Calculations on CdZnCaBa (F-43m) with PBEsol yield a compression modulus of 29 GPa.

Calculations on ZrBi2SrO6 (R3) (pressurized to 8 GPa) with LDA (VWN) yield a computed band gap of 2.98 eV.

With SevenNet-l3i5 (machine-learned potential), we obtain for Co2CaSiGe (I4mm) a G_VRH of 46.92 GPa, an E_VRH of 121.8 GPa, a single-crystal elastic constant C11 of 166.5 GPa, a single-crystal elastic constant C12 of 64.20 GPa, a single-crystal elastic constant C13 of 77.50 GPa and a single-crystal elastic constant C33 of 134.9 GPa.

With r²SCAN, we obtain for BiCd2Ca2K4Sb3 (Fmm2) a largest normal-mode wavenumber at the simulation cell's Brillouin-zone center of 207.4 1/cm and a mixing enthalpy with respect to P-4m2 K2CaCdSb2 and P-4m2 K2CaCdBi2 of 0.823 meV/atom.

With GW (G0W0@PBE), we obtain for cubic barium difluoride (Fm-3m) (ε_biax = -3% in the (001) plane) a computed band gap of 9.72 eV. Experiment gives unstrained BaF2 (Fm-3m) a band gap of 10.5 eV.

With HSE06, we obtain for InAlP2 (I-42d) (-1.5% biaxial strain in the (001) plane) a length of lattice vector a of 5.601 Å, a unit-cell edge length c of 11.49 Å, a mass density of 3.753 g/cm3, an avg. NN distance rNN of 2.406 Å, a smallest first-neighbour distance of indium of 2.536 Å and a maximum first-shell bond length around indium of 2.536 Å.

Calculations on PdPtAl2 (P4/mmm) with PBEsol yield a formation energy from the elements of -0.92 eV atom⁻¹.

Calculations on RbKCdO2 (I4mm) with PET-MAD-S 1.6 (machine-learned potential) yield a minimum optical phonon frequency ω_min at the Γ point (imaginary modes negative) of 62.39 1/cm, a mean phonon thermal conductivity κph at a temperature of 300 K of 1.546 W/(m K), a lattice contribution to the thermal conductivity normal to the c axis at 300 K of 1.476 W/(m K), a lattice thermal conductivity κL along c at 300 K of 1.688 W/(m K) and an isotopically pure lattice thermal conductivity κ_pure at 300 K, averaged over x, y and z of 1.553 W/(m K).

Calculations on SnBaLi2Te2Se2 (Fmm2) with r²SCAN yield a compression modulus of 28 GPa.

With r2SCAN+D3(BJ), we obtain for NbTiS4 (P-1) a mass density of 3.898 g/cm3, an avg. NN distance rNN of 2.432 Å and an average distance from Ti to its 6 nearest neighbors of 2.427 Å.

Calculations on Ti2W3N5 (P-6m2) with HSE06 yield a computed band gap of 0.00 eV.

Calculations on Zr2Hf3Ir (R-3m) with rev-vdW-DF2 (remark: doubtful: it includes the strain energy of another functional's geometry) yield a formation energy from the elements of -0.37 eV atom⁻¹.

Calculations on Al2CaC2 (P-3m1) with PBEsol yield a total (electronic + ionic) dielectric constant of 19.6.

Calculations on Sc2Se3 (P21/m) with PET-OMAD-S (machine-learned potential) yield a G_VRH of 23.01 GPa, an E_VRH of 57.10 GPa, a Hill-averaged Poisson ratio of 0.241, a polycrystalline P-wave velocity of 3.834 km s⁻¹, a polycrystalline transverse sound velocity of 2.240 km s⁻¹ and a ΘD (elastic) of 257.6 K.

With vdW-DF2, we obtain for Ni4LaSr (F-43m) a near-Fermi-level density of states (DOS, window half-width ≈ 0.2 eV) of 0.913 states/eV per atom.

With HSE06, we obtain for Mg3ZnO4 (Cmmm) (-2% biaxial strain in the (001) plane) a computed band gap of 5.49 eV.